First-principles data

MoAl5 in P6322, (10-10) surface, 8.5 Å film by PBEsol → E_vac − E_F 4.16 eV
MnGeCl6 in R3, rhombohedral, nanosheet, 1 layer by PBEsol → valence band maximum below the vacuum level 6.19 eV
In4Se3S in Cm, monoclinic, nanosheet, 2 layers by r²SCAN+D4 (remark: doubtful) → valence band maximum below the vacuum level 5.97 eV
silver indium telluride (AgInTe2) in R3m, rhombohedral, (11-20) surface, 6.9 Å film by PBE+D3(BJ) → EA 4.53 eV
In2BaSiGe in I4mm, tetragonal by PET-OMat-S (machine-learned potential) → volume per atom 27.5 A^3/atom
C49 titanium disilicide, Sb at the Si position (12-fold site), 25% Sb by r2SCAN → DOS near E_F (about ±0.4 eV) 0.520 states/eV per atom
stannic oxide (SnO2) in P3121, trigonal, (0001) surface, 12.8 Å film by HSE06@PBE → EA 5.82 eV [measured: SnO2 (P42/mnm): electron affinity 4.8 eV]
Pb4AuRh in I422, tetragonal, (100) surface, 10.4 Å film by PET-OMat-S (machine-learned potential) → surface energy 0.33 J/m2
ZnMgSi2O6 in R3, rhombohedral, In at the Si position (site 1 of 2), 1 in 8 by PBEsol → a 4.837 Å, c 13.73 Å, mean distance between the dopant and its 6 nearest neighbours 2.091 Å, volumetric strain based on volume per atom 3.947 %
WS2 in P63/mmc, sheet, 3 layers by PBE → EA 4.01 eV [measured: WS2 (R3m): electron affinity 3.62 eV (film, 1 layer, inverse photoemission with UPS)]
rutile-type PdF2 in P42/mnm, (001) surface, 6.9 Å film by PBE → E_vac − E_F 5.53 eV
GaInS2 in P63mc, hexagonal, nanosheet, 1 layer by HSE06@PBE (remark: doubtful) → EA 4.22 eV
zinc(II) oxide (ZnO) in P42/mnm, tetragonal, (110) surface, 5.9 Å film by HSE06@PBE → EA 4.61 eV [measured: ZnO (wurtzite, P63mc): electron affinity 4.35 eV]
PbFI in P4/nmm by rev-vdW-DF2 → a 4.220 Å, c 8.943 Å, mass per unit volume 7.363 g/cc, ⟨d_NN⟩ 2.834 Å, mean layer spacing 8.943 Å [measured: a = 4.237, c = 8.8 Å (single crystal, single-crystal diffraction)]
InBi in F-43m, (110) surface, 9.7 Å film by PET-OMat-S (machine-learned potential) → surface energy 0.24 J/m2
BiSn3Ni3 in Cm, monoclinic by MACE-MPA-0 (machine-learned potential) → polycrystalline shear modulus in the Voigt-Reuss-Hill approximation 39.99 GPa, aggregate Young's modulus Y (VRH) 104.6 GPa, ν_VRH 0.308, polycrystalline longitudinal sound velocity 3.960 km/s, v_t (polycrystal) 2.084 km/s, Debye temperature Θ_D from the average sound velocity 259.6 K
sodium bismuth fluoride (NaBiF4) in R-3m, rhombohedral by PBEsol+D3(BJ) → volume per atom 14.7 A^3/atom
Sb2Se2Te in R3m, rhombohedral, nanosheet, 3 layers by HSE06 (remark: doubtful) → valence band maximum below the vacuum level 4.32 eV
hexagonal tungsten(VI) oxide in P6/mmm, hexagonal by PBE → K_0 177 GPa [measured: WO3 (P21/c): bulk modulus 27 GPa]
GaInO3 in R3c, rhombohedral, neutral Ga vacancy, 40-atom cell, from the pure elements by SevenNet-0 (machine-learned potential) → E_f 8.20 eV
TiCs2BrICl4 in I4mm, tetragonal by optB88-vdW → volume per atom 32.4 A^3/atom
PtSeTe in P3m1, trigonal by rSCAN → DOS near E_F (about ±0.4 eV) 0.298 states/eV per atom
cubic gallium(III) phosphide by MACE-MPA-0 (machine-learned potential) → volume per atom 20.9 A^3/atom [measured: volume 20.24 Å³/atom (diffraction)]
cadmium germanium nitride (CdGeN2) in R3m, rhombohedral by SevenNet-l3i5 (machine-learned potential) → volume per atom 14.0 A^3/atom